At the DFT-PBEsol level, monoclinic Cu2 In2 S1 Se3 (C2, monoclinic) (remark: doubtful: the gap is so narrow that the bands may be crossed or inverted) shows a theoretical smallest direct gap of 0.023 eV. As measured, CuInSe1.5S0.5 (alloy, I-42d) has a band gap of 1.1 eV (film, 295 K, optical transmission). At the r²SCAN+rVV10 level, tetragonal Se1 Sn1 (P4/nmm, tetragonal) (remark: without LO-TO splitting) shows a top optical phonon of 142 cm⁻¹. According to DFT-r2SCAN, tetragonal As2 P1 Pd4 Sb1 Sr2 (P4mm, tetragonal) (+1.6% (100) biaxial strain) has a volume of 20.7 Å³ per atom. At the rev-vdW-DF2 level, trigonal Ge2 Sb1 Sc1 Te5 (P3m1, trigonal) shows a hole mass (harmonic mean over directions) of 0.128 m_e. At the PET-OMat-S (machine-learned potential) level, WMo (Amm2) shows a volume of 16.0 Å³ per atom. According to DFT-PBEsol, rhombohedral Al1 In1 O3 (R32, rhombohedral) (remark: doubtful) has a hole mass (harmonic mean over directions) of 1.742 m_e. According to PET-OMat-S (machine-learned potential), hexagonal Au6 B1 Si2 (P-62m, hexagonal) has a volume of 17.3 Å³ per atom. According to DFT-PBE, a sheet of TiSnS4 has an ionization potential of 6.40 eV. According to MACE-MPA-0 (machine-learned potential), tetragonal Ba2 Nb1 O6 Sn1 (P4/mmm, tetragonal) (+0.75% (001) biaxial strain) has an energy relative to the unstrained cell of 1.272 meV/atom and a mean in-plane stress, positive in tension of 1.811 GPa. At the PET-OMat-S (machine-learned potential) level, monoclinic Al1 N6 Sc5 (C2/m, monoclinic) (-1.5% biaxial strain parallel to (001), zero out-of-plane strain) shows an energy relative to the unstrained cell of 8.048 meV/atom and a mean in-plane stress, positive in tension of -8.074 GPa. According to DFT (LDA), a freestanding sheet of As1 Ge2 P1 has a theoretical smallest direct gap of 1.506 eV. According to DFT-PBEsol, trigonal Al1 As2 Ga1 (P3m1, trigonal) (+2% (0001) biaxial strain) (remark: without LO-TO splitting) has a top optical phonon of 346 cm⁻¹. At the WC level, rhombohedral S1 Sb1 Sc1 Te2 (R3m, rhombohedral) shows a hole mass (harmonic mean over directions) of 0.222 m_e. According to SevenNet-0 (machine-learned potential), rhombohedral Al1 Ga1 O6 Zn3 (R3m, rhombohedral) has a shear modulus (Hill average) of 44.52 GPa, a Young's modulus (Hill average) of 122.1 GPa, an elastic constant C11 of 215.7 GPa, an elastic constant C12 of 150.8 GPa, an elastic constant C13 of 102.6 GPa and an elastic constant C33 of 274.8 GPa. According to PBE+D3(BJ), monoclinic Al1 Ga1 In4 S3 Se3 (Cm, monoclinic) has a lattice constant a of 11.29 Å, a lattice constant b of 3.899 Å, a lattice constant c of 13.66 Å, a density of 5.247 g/cm³, a mean distance to the nearest neighbour of 2.543 Å and a β of the conventional cell of 110.7 °. At the DFT-PBEsol level, zinc-blende AlP shows a mean electron mass of 0.32 electron masses.